TaFeGa5 in P4/mmm was studied in revTPSS, where its calculated bandgap energy equals 0.00 eV. Within hybrid DFT (HSE06), Ti2Ta5 in R-3m is found to have a calculated bandgap energy of 0.00 eV. Within r²SCAN+D3(BJ), orthorhombic C4H6N2Te2Si in Pmmn (at 1 GPa) is found to have a cell volume per atom of 14.7 A^3/atom. PbGeTe6 in P4/mmm was studied in MACE-MPA-0 (machine-learned potential), where its min. optical phonon freq. at Γ (imag. as negative) equals -90.35 cm^-1. cubic S1 Y1 in F-43m was studied in DFT (PBEsol), where its cell volume per atom equals 27.6 A^3/atom. In experiments on S1 Y1 (Fm-3m), the volume is 20.65 Å³/atom (diffraction). monoclinic Cd3 Se2 Sn2 Te3 in C2/m was studied in hybrid DFT (HSE06), where its cell volume per atom equals 27.9 A^3/atom. Within DFT (r2SCAN), tetragonal Ge1 Ru8 in I4/mmm is found to have a formation energy from the elements of 0.06 eV/atom. Ir2AgRu4 in Imm2 (at 4 GPa) was studied in vdW-DF3-opt2, where its D(E) averaged from about 0.2 eV below to about 0.2 eV above EF equals 0.983 states/eV per atom. Within r²SCAN+SOC, Au4Ge in P4/nbm is found to have a formation energy from the elements of 0.09 eV/atom. tetragonal Br4 Np1 in I41/amd was studied in SevenNet-0 (machine-learned potential), where its stiffness matrix element C44 equals 4.03 GPa, its VRH Poisson's ratio equals 0.312, its speed of sound (longitudinal, polycrystalline) equals 2.319 km/s, its vt (polycrystal) equals 1.212 km/s and its Debye characteristic temperature from elastic data equals 126.4 K. Within r²SCAN+rVV10, monoclinic Mo2 Pt1 Se8 V1 in P2/m is found to have a crystal density of 7.020 g/cm³, a mean nearest-neighbour distance of 2.529 Å, a lattice parameter a of 5.995 Å, a lattice constant b of 3.451 Å, a lattice constant c of 12.23 Å and a cell angle beta (conventional cell) of 90.23 °. Within PET-OMAD-S (machine-learned potential), tetragonal Al1 Ge1 Ta4 in I422 is found to have a cell volume per atom of 16.6 A^3/atom. Within PET-OMAD-S (machine-learned potential), orthorhombic Ge4 La1 Ni2 Y1 in Amm2 (biaxially strained by +1.5% in the (001) plane) is found to have a cell volume per atom of 18.3 A^3/atom. monoclinic Mg2 Mn2 S3 Se1 in Cm (uniaxially strained by +2% along [001]) was studied in DFT (r2SCAN), where its cell volume per atom equals 23.1 A^3/atom. Within hybrid DFT (HSE06), orthorhombic Cd3 Mg2 Se4 Te1 in Imm2 is found to have a formation energy from the elements of -0.95 eV/atom. Within DFT (r2SCAN), PbTiO3 in R-3c is found to have a median photon energy of the optical transitions of 5.712 eV.